DFT results

At the PBEsol level, Pb₂ZrRuO₆ (P4/mmm) (remark: doubtful) shows an E_f of -1.76 eV per atom.
According to rigid-ion Morse (force field), magnesium metasilicate (MgSiO₃) (R32) has a minimum optical phonon frequency ω_min at the Γ point (imaginary modes negative) of 177.8 cm⁻¹.
At the HSE06@PBE level, AlGaO3 (R3c) (+1% biaxial strain in the (11-20) plane) shows a calculated energy band gap of 5.54 eV. As measured, AlGaO3 (alloy, R-3c) has a band gap of 6.45 eV (film, XPS energy-loss onset).
According to revPBE+D3(BJ), Al₃AsSb₂ (Imm2) has a v_L (polycrystal) of 5.027 km s⁻¹, a transverse elastic wave velocity in the polycrystal of 2.788 km s⁻¹ and a Debye temperature (elastic) of 310.3 K.
According to PBE+D3, α-sodium aluminum dioxide (using the CuAlO₂ cell parameters) has a calculated minimum direct band gap of 2.616 eV.
According to PET-OMAD-S (machine-learned potential), Na₈IrPtO₈ (P4/m) (under uniaxial strain of +1.2% in the [110] direction) has a strain energy of 0.502 meV/atom and a uniaxial stress (tension positive) of 0.984 GPa.
According to HSE03, MoSnS₄ (P-6m2) has a calculated energy band gap of 0.40 eV.
According to PBE, molybdenum diphosphide (MoP₂) (C2/m) ([010], [001] shear strain component = +1.12%) has a density of states N(E) averaged over approximately E_F ± 0.2 eV of 0.247 states/eV per atom, a strain energy of 0.499 meV/atom and a shearing stress (τ) of 0.961 GPa.
At the LDA level, BaSrHfTiO6 (Pmm2) (-3% biaxial strain in the (001) plane) shows a maximum distance from Hf to its first-shell neighbors of 2.158 Å and a (001) out-of-plane strain of 2.980 %.
According to HSE06, magnesium germanium nitride (MgGeN₂) (P3m1) (+0.5% (0001) biaxial strain) has a calculated minimum direct band gap of 1.388 eV. In the lab, MgGeN2 (Pna21) shows a band gap of 4.28 eV (film, optical transmittance).
According to LDA, zinc blende gallium(III) antimonide (ε_biax = +2.4% in the (110) plane, all other strains zero) has a ⟨d_NN⟩ of 2.655 Å, a distance from antimony to the closest atom in its first coordination shell of 2.655 Å and a maximum distance from Sb to its first-shell neighbors of 2.674 Å.
At the PBE+D3(BJ) level, WZrS₄ (P-6m2) (+1.5% (0001) biaxial strain) shows a mean atomic volume of 19.9 Å^3/atom.
According to PBE, SbSi₂TaO₈ (I-4m2) has a theoretical density of 5.860 g/cm³, a ⟨d_NN⟩ of 1.739 Å, an a-axis length of 6.777 Å, a c of 6.008 Å and an average distance from the Sb site to its 8 nearest neighbors of 2.336 Å.
At the rev-vdW-DF2 level, manganous chloride (MnCl₂) (R-3m) (using the NiCl₂ cell parameters) shows a maximum local spin moment of 4.388 Bohr magnetons.
At the PBEsol level, Zn3Sb2 (Pn-3m) (remark: doubtful) shows a density of states N(E) averaged over approximately E_F ± 0.2 eV of 0.284 states/eV per atom.
At the MACE-MPA-0+D3(BJ) (machine-learned potential) level, sodium zinc orthosilicate (Na₂ZnSiO₄) (C222₁) shows a minimum optical phonon frequency ω_min at the Γ point (imaginary modes negative) of 37.64 cm⁻¹.
According to WC, Co2FeAl (Fm-3m) (+0.5% uniaxial strain along [001]) has a net spin moment of 1.24 μB/atom. Measurements on unstrained Co2FeAl (L2_1 Heusler, partly disordered, Fm-3m) find a saturation moment per atom of 1.323 μB (SQUID magnetometry).
According to PBEsol, Sc₂GaN₃ (I4/mmm) (under uniaxial strain of -1.2% in the [001] direction) has a mean atomic volume of 10.7 Å^3/atom.
According to PBEsol, Ga₃AsSb₂ (I-4m2) has a theoretical density of 5.493 g/cm³, a ⟨d_NN⟩ of 2.566 Å, an a-axis length of 4.229 Å, a c of 17.84 Å and an average distance from the Ga site to its 4 nearest neighbors of 2.586 Å.
At the rev-vdW-DF2 level, stannous telluride (SnTe) (Pnma) shows a theoretical density of 6.371 g/cm³, a ⟨d_NN⟩ of 2.976 Å, an a-axis length of 12.29 Å, a unit-cell edge length b of 4.489 Å, a c of 4.655 Å and an average distance from the Te site to its 3 nearest neighbors of 3.019 Å. Measurements on SnTe (Fm-3m) find a density of 6.44 g/cm³.
At the LDA level, trigonal tellurium (P3₁21) (+2.4% (0001) biaxial strain) shows a strain energy of 3.922 meV/atom and an average of the two in-plane principal stresses (tension taken as positive) of 0.973 GPa.
According to LDA, a 2D form of V₃GeSe₈ (isotropic in-plane strain of +2.4%) (remark: doubtful) has a density of states N(E) averaged over approximately E_F ± 0.2 eV of 0.524 states/eV per atom.
According to PBE, nickelous oxide (NiO) (Fm-3m) (remark: not the ground state; doubtful) has a net spin moment of 0.81 μB/atom.
At the CHGNet 0.3.0 (machine-learned potential) level, Pb₂SnSeTe₂ (Imm2) (+1.6% (010) biaxial strain) shows a strain energy of 1.089 meV/atom and an average of the two in-plane principal stresses (tension taken as positive) of 0.341 GPa.